Computed values

| crystal | symmetry | system | method | remark | result | observed |
|---|---|---|---|---|---|---|
| Ag4Zr3O8 | R-3m | - | GGA-PBE | - | volume 15.7 Å³ per atom | - |
| BeCO3 | No. 9 | - | DD-r2SCANH | - | calculated band gap 10.51 eV | - |
| CePt2B | P6222 | - | GGA-PBE | - | density 12.99 g/cm³; energy above competing phases 23 meV/atom; cohesive energy 6.29 eV/atom; states at Fermi level 1.43 per eV per atom | - |
| Cs2Na3TlO4 | No. 72 | - | r²SCAN | - | net magnetic moment 0.00 μB per atom | - |
| SO3 | No. 33 | - | r2SCAN+rVV10 | - | shear modulus 15 GPa; Young's modulus 36 GPa | - |
| Na2ScInBr6 | No. 147 | - | r2SCAN+rVV10 | - | formation energy -1.62 eV per atom | - |
| Te18Cl2 | No. 5 | - | r2SCAN+D4 | - | density 5.71 g/cm³ | - |
| NaFeN2 | No. 122 | - | r²SCAN | - | net magnetic moment 0.00 μB per atom | - |
| HgO | No. 167 | - | r2SCAN+rVV10 | - | formation energy -0.24 eV per atom | HgO (Pnma): formation enthalpy = -21.62 kcal/mol (yellow form) |
| KSr2YSe4 | Cmmm | - | r2SCAN+rVV10 | - | formation energy -2.22 eV per atom | - |
| RbPaSe3 | I4/mcm | - | r2SCAN+rVV10 | - | net magnetic moment 0.00 μB per atom | - |
| ThZr5Cd2 | P4/mmm | - | r2SCAN+rVV10 | - | net magnetic moment 0.00 μB per atom | - |
| Li2TiV2O5 | No. 12 | - | r²SCAN | - | volume 8.8 Å³ per atom | - |
| (HClO)(Cl2)·H2O | Cm | - | rev-vdW-DF2 | - | formation energy -0.57 eV per atom | - |
| TbIrBe2Si | No. 107 | - | GGA-PBE | - | formation energy -0.51 eV per atom | - |
| Na5Ru2P2 | No. 139 | - | r²SCAN | - | density 2.84 g/cm³; energy above competing phases 32 meV/atom; cohesive energy 3.18 eV/atom; states at Fermi level 0.37 per eV per atom | - |
| NaFe2F6 | No. 149 | double counting: following, kelvin: 600 | PBEsol+DMFT at 600 K | - | magnetic ions' share of the states at the poorer edge of the gap by DMFT, taken as 0 if there is no gap or a wide band sets it 96 % | - |
| Y2MnFeO6 | P21/c | - | r2SCAN+U | - | largest atomic moment 3.89 μB; magnetisation 0.00 T; lead of parallel spins over the best other order -80 meV per magnetic atom | - |
| ordered Ta2.5Nb0.5S2 | No. 39 | - | r2SCAN+rVV10 | - | volume 18.2 Å³ per atom | - |
| Ca2PtRhO6 | P21/c | - | r²SCAN | the magnetic order is undecided | net magnetic moment 0.10 μB per atom | - |
| Mg5Tl | No. 8 | - | r²SCAN | - | density 3.87 g/cm³; energy above competing phases 34 meV/atom; cohesive energy 1.77 eV/atom; states at Fermi level 0.35 per eV per atom | - |
| CsLuO2 | No. 194 | - | GGA-PBE | - | volume 18.1 Å³ per atom | - |
| V2O5 | No. 129 | - | r2SCAN+U | - | volume 12.8 Å³ per atom | V2O5 (Pmmn): volume = 12.91 Å³/atom (diffraction) |
| NaTiF4 | No. 14 | - | r2SCAN+rVV10 | - | largest altermagnetic splitting 0.01 eV; lead of the best altermagnetic order over the best other 0.0 meV per magnetic atom | - |
| CsAgF3 | No. 140 | - | HSE | - | calculated band gap 1.98 eV | - |
| Mn(NH3)S | No. 11 | - | r2SCAN+rVV10 | - | energy above competing phases 2 meV/atom | - |
| NaCuBe2As2 | R-3m | - | HSE06+D3 | - | net magnetic moment 0.00 μB per atom | - |
| Li2TiSiO5 | No. 129 | metal: Li | r²SCAN | - | reduction limit against Li 1.47 V; capacity for Li of the first step of reduction 79 mAh/g; oxidation limit against Li 3.74 V; capacity for Li of the first step of oxidation 316 mAh/g | - |
| Cd3Sc2Si3O12 | No. 230 | - | r²SCAN | - | density 5.14 g/cm³; energy above competing phases -6 meV/atom; cohesive energy 5.70 eV/atom | - |
| La4Cu2O4Se3 | No. 166 | - | r2SCAN+rVV10 | - | net magnetic moment 0.00 μB per atom | - |
| NaOs2P2 | I4/mmm | - | r2SCAN+rVV10 | - | density 10.02 g/cm³; energy above competing phases 40 meV/atom; cohesive energy 5.47 eV/atom; states at Fermi level 0.50 per eV per atom | - |
| NaBH4 | No. 186 | - | HSE | - | calculated least direct gap 7.80 eV | - |